DFT results

Calculations on In4P3Sb(11-20) (R3m) (10.7 Å thick) with LDA yield a valence band maximum below the vacuum level of 5.04 eV. With rev-vdW-DF2, we obtain for Zr substituting for Y (next to 4 P) in Y4AsP2 (P21/m) (1 in 16) an average DOS within approximately ±0.4 eV of the Fermi level of 0.592 states/eV per atom. With HSE06, we obtain for a neutral Mn-on-Si antisite in CeMnSi (P4/nmm) (24-atom cell) an average DOS within approximately ±0.4 eV of the Fermi level of 0.720 states/eV per atom. With r2SCAN+SOC, we obtain for a neutral selenium vacancy (V_Se) (site 1 of 2) in Sc4BiSe3 (Pmmm) (simulation box of 32 atoms) an average DOS within approximately ±0.4 eV of the Fermi level of 0.607 states/eV per atom. With HSE06, we obtain for substitutional silver on the mercury site (Ag_Hg) in MgHgTe2 (Pmn21) (1 of 8 replaced) a theoretical max. energy gap near EF of 1.305 eV and a theoretical highest occupied to lowest unoccupied eigenvalue gap of 0.000 eV. Calculations on the (010) surface of LuNi (Pnma) (8.0 Å film) with HSE06 yield an E_vac − EF of 3.65 eV. With r2SCAN, we obtain for rock-salt scandium monosulphide a cell parameter a of 5.218 Å. When it is measured, a = 5.166 Å (diffraction). Calculations on Ti3Ni (Imm2) with HSE06 yield an average DOS within approximately ±0.4 eV of the Fermi level of 0.739 states/eV per atom. Calculations on LiSrCuF6 (P312) with PBEsol yield a maximum spin magnetic moment on a single atom of 1.128 Bohr magnetons. Calculations on substitutional ruthenium on the iridium site (Ru_Ir) in IrPt2 (P-3m1) (1 of 9 replaced) with r2SCAN yield a cell parameter a of 2.776 Å, a unit-cell parameter c of 6.698 Å, an avg. dopant–NN distance (12 neighbors) of 2.734 Å and a volume change per atom of -0.159 %. Calculations on a neutral sulfur vacancy (V_S) in anhydrous calcium sulfate (CaSO4) (P6422) (simulation box of 54 atoms) with r2SCAN yield a net magnetic moment of the simulation cell (spin only) of 2 Bohr magnetons and a maximum spin magnetic moment on a single atom of 0.393 Bohr magnetons. Calculations on the (11-20) surface of Au2Sb (P63/mmc) (6.2 Å film) with r2SCAN yield an E_vac − EF of 4.70 eV.